Simulation summary

Q: What does DFT (LDA) give for tetragonal CoCuInAl (space group P4mm) (remark: doubtful: it includes the strain energy of another functional's geometry)?
A: The formation energy per atom is -0.16 eV/atom.

Task: estimate the DFT-PBE result for monoclinic RbH₂PO₄ (space group P2₁/m).
Answer: formation energy per atom -1.82 eV/atom
Measurements on RbH2PO4 (I-42d) find a formation enthalpy of -1562.9 kJ/mol (298 K).

Q: What does revTPSS give for Sn4GeC3 (space group P-43m) (remark: doubtful: it includes the strain energy of another functional's geometry)?
A: The formation energy per atom is 0.69 eV/atom.

Q: What does DFT (r2SCAN) give for trigonal Zr₂S₂TeSe (space group P3m1) (remark: doubtful: it includes the strain energy of another functional's geometry)?
A: The formation energy per atom is -1.54 eV/atom.

Task: estimate the DFT-PBEsol result for In2GaAs2Sb (space group P3m1).
Answer: formation energy per atom -0.13 eV/atom

Task: estimate the rVV10 result for hexagonal BiTeBr (space group P6₃mc).
Answer: formation energy per atom -0.62 eV/atom
In the lab, BiTeBr (P3m1) shows a formation enthalpy of -127.2 kJ/mol (298 K, from decomposition vapour pressure data).

Task: estimate the DFT-PBEsol result for KSnO3 (space group P4mm).
Answer: formation energy per atom -1.27 eV/atom

Task: estimate the PET-OMat-S (machine-learned potential) result for HfNbN2 (space group Pmmn).
Answer: formation energy per atom -1.43 eV/atom

Q: What does WC give for Rb2PtSi2 (space group P-3m1)?
A: The formation energy per atom is 0.04 eV/atom.

Q: What does DFT-PBE give for tetragonal Cu₂RhCoAl₄ (space group P4/mmm)?
A: The formation energy per atom is -0.50 eV/atom.

Task: estimate the DFT-PBE result for monoclinic Ge₈SSe₇ (space group Cm) (remark: doubtful: it includes the strain energy of another functional's geometry).
Answer: formation energy per atom -0.23 eV/atom

Q: What does DFT-PBE give for tetragonal CaPbTi₂O₆ (space group I4mm)?
A: The formation energy per atom is -2.73 eV/atom.

Task: estimate the DFT (r2SCAN) result for trigonal NbCr₂CN₂ (space group P3m1).
Answer: formation energy per atom -0.43 eV/atom

Q: What does PET-OMat-S+D3(BJ) (machine-learned potential) give for monoclinic Cu2GeS3 (space group Cc)?
A: The formation energy per atom is -0.39 eV/atom.
In experiments on it, the formation enthalpy is -226 kJ/mol (298 K, EMF).

Task: estimate the r2SCAN+rVV10 result for tetragonal Co₄AgCu₃ (space group I4/mmm) (remark: doubtful: it includes the strain energy of another functional's geometry).
Answer: formation energy per atom 0.24 eV/atom

Task: estimate the DFT (r2SCAN) result for FeRu (space group Fd-3m) (remark: not the ground state; doubtful: it includes the strain energy of another functional's geometry).
Answer: formation energy per atom 0.24 eV/atom